Calculations on YPd (Cmcm) (-1.2% strain applied along the [010] axis) with MACE-MPA-0 (machine-learned potential) yield an atomic volume of 22.8 Å^3/atom.

With r2SCAN meta-GGA, we obtain for Co$_2$NiCu$_3$Sn$_6$ (R-3) (external pressure of 16 GPa) an atomic volume of 15.8 Å^3/atom.

Calculations on HfV$_2$In$_4$ (I4/mmm) with DFT (PBEsol) yield an atomic volume of 18.8 Å^3/atom.

When unstrained ZnTe (F-43m) is measured, the volume is 28.08 Å³/atom (diffraction). Calculations on ZnTe (F-43m) (+2.4% uniaxial strain along [110]) with CHGNet 0.3.0+D3(BJ) (machine-learned potential) yield an atomic volume of 28.3 Å^3/atom.

With r2SCAN meta-GGA, we obtain for BiAuF6 (Fm-3m) an atomic volume of 20.3 Å^3/atom.

With r2SCAN meta-GGA, we obtain for LaAlTa$_2$O$_8$ (Imm2) an atomic volume of 13.2 Å^3/atom.

With mBEEF, we obtain for TaW2MoP4 (P-6m2) an atomic volume of 14.4 Å^3/atom.

Calculations on AgIn$_3$P$_2$Se$_2$ (P-4m2) with r2SCAN meta-GGA yield an atomic volume of 26.9 Å^3/atom.